Simulation summary

CdI2-type hafnium diselenide
functional: GW (G0W0@PBE)
theoretical band gap: 0.89 eV
measured: band gap 1.1 eV

HfTa3 in Cmmm, -1.5% uniaxial strain along [001]
functional: PBEsol
lattice constant a: 3.330 Å
lattice constant b: 4.739 Å
lattice constant c: 9.323 Å
density: 16.28 g/cm³
mean distance to the nearest neighbour: 2.812 Å
shortest distance from Ta to its first shell of neighbours: 2.784 Å

Cr2KLaO6 in P4/mmm, at 8 GPa
functional: PBE
remark: without LO-TO splitting
highest zone-center phonon: 600 cm⁻¹

Au2CuSn in P-6m2
functional: PET-OMat-S (machine-learned potential)
remark: doubtful: it relaxed to a cell whose proportions differ from the given one's by over 8%
volume: 20.6 Å³ per atom

Cd2CuO4Sn in Pmm2
functional: PBE
remark: doubtful
density of states within about 0.2 eV of the Fermi level: 0.229 states/eV per atom
spin polarisation near the Fermi level: -58.95 %

Pb2SSe in P-4m2
functional: PBEsol
density: 5.905 g/cm³
mean distance to the nearest neighbour: 2.859 Å
lattice constant a: 4.722 Å
lattice constant c: 6.627 Å
mean distance from the Pb site to its 4 nearest neighbours: 2.885 Å

silica in I-4m2, -0.75% biaxial strain in the (100) plane
functional: PBEsol
theoretical smallest direct gap: 5.754 eV
measured: unstrained SiO2 (P42/mnm): optical gap 8.75 eV (single crystal, 290 K, optical absorption threshold)

HfN4Nb2V in P2/m, on the lattice of HfTaNb2N4
functional: r2SCAN
density of states within about 0.2 eV of the Fermi level: 0.400 states/eV per atom
spin polarisation near the Fermi level: 28.57 %
largest spin moment on one atom: 1.893 μB

Al2Co2NiPt in P-4m2
functional: PBEsol
volume: 15.1 Å³ per atom

AsLi2O6Ta in P4/m
functional: PBE
density: 5.776 g/cm³
mean distance to the nearest neighbour: 1.968 Å
lattice constant a: 5.214 Å
lattice constant c: 3.867 Å
mean distance from the As site to its 6 nearest neighbours: 1.866 Å

Co3Fe2Ni3 in R-3m
functional: PBE
magnetic moment: 1.58 μB per atom

ZrSiC2 in P3m1
functional: LAK
remark: doubtful: it includes the strain energy of another functional's geometry
formation energy: -0.11 eV per atom

AsBiK4Zn in R3m
functional: HSE06@PBE
theoretical band gap: 0.97 eV

germanium carbide in P3m1, -3% biaxial strain in the (0001) plane
functional: r2SCAN
lowest optical phonon at the zone centre (negative if imaginary): 106.3 cm⁻¹

ZnSnSb2 in I-42d, +0.8% uniaxial strain along [001]
functional: PET-MAD-S 1.6 (machine-learned potential)
remark: without LO-TO splitting
highest zone-center phonon: 204 cm⁻¹

sphalerite-type cadmium telluride, -0.5% uniaxial strain along [111]
functional: r2SCAN+D3(BJ)
volume: 34.2 Å³ per atom
measured: unstrained CdTe (F-43m): volume 34.01 Å³/atom (diffraction)

2H-tungsten ditelluride
functional: PBE0
theoretical band gap: 2.09 eV
measured: WTe2 (1T' monolayer, Pmn21): band gap 0.06 eV (monolayer, film, ARPES)

ordered Ba0.5Ca0.5ZrO3 in Amm2
functional: PBEsol
volume: 14.3 Å³ per atom

GeSc4Te7 in P-3m1
functional: PBEsol
electron effective mass: 0.65 electron masses

ordered PbS0.8Se0.2 in R-3m, +1.6% uniaxial strain along [1-100], other dimensions held
functional: MACE-MPA-0 (machine-learned potential)
energy relative to the unstrained cell: 1.706 meV/atom
uniaxial stress, positive in tension: 1.209 GPa

ReO3-type tungsten trioxide, -3% biaxial strain in the (110) plane
functional: PBE
volume: 13.6 Å³ per atom
measured: unstrained WO3 (P21/c): volume 13.22 Å³/atom (diffraction)

K5AgS3 in P-62m, +0.5% biaxial strain in the (0001) plane
functional: HSE06@PBE
theoretical band gap: 2.06 eV

ordered Sr0.5Ca0.5O in R-3m
functional: r2SCAN
theoretical band gap: 3.90 eV

CFTSe in Fmm2, -0.8% biaxial strain in the (100) plane
functional: PBE
longest distance from Se to its first shell of neighbours: 2.668 Å
strain normal to the (100) plane: 0.686 %

NiCuAl4 in Cmmm, on the lattice of PtCuAl4
functional: PBE
density of states within about 0.2 eV of the Fermi level: 0.359 states/eV per atom

ordered ZnTe0.25Se0.25S0.5 in Cm
functional: revPBE
formation energy: -0.63 eV per atom

α-tantalum hemicarbide in P-3m1, -1% biaxial strain in the (0001) plane
functional: LDA
volume: 13.2 Å³ per atom
measured: unstrained Ta2C (P-3m1): volume 13.77 Å³/atom (293 K, diffraction)

SiGe in P21/m, -2.4% biaxial strain in the (001) plane
functional: Tersoff (force field)
energy relative to the unstrained cell: 15.27 meV/atom
mean in-plane stress, positive in tension: -4.942 GPa

aluminum antimonide in Pmmn, -1.6% biaxial strain in the (100) plane
functional: r2SCAN
density of states within about 0.2 eV of the Fermi level: 0.485 states/eV per atom
mean Fermi velocity: 7.108 10⁵ m/s
energy relative to the unstrained cell: 2.670 meV/atom
mean in-plane stress, positive in tension: -1.541 GPa

Mn2NiHgAl4 in Pmmm
functional: PET-OMat-S (machine-learned potential)
remark: without LO-TO splitting
highest zone-center phonon: 383 cm⁻¹

SiS2-type beryllium chloride
functional: PBE0@PBE
theoretical smallest direct gap: 8.795 eV

V3AgZn8 in P4/mmm
functional: MACE-MPA-0 (machine-learned potential)
lowest optical phonon at the zone centre (negative if imaginary): 83.18 cm⁻¹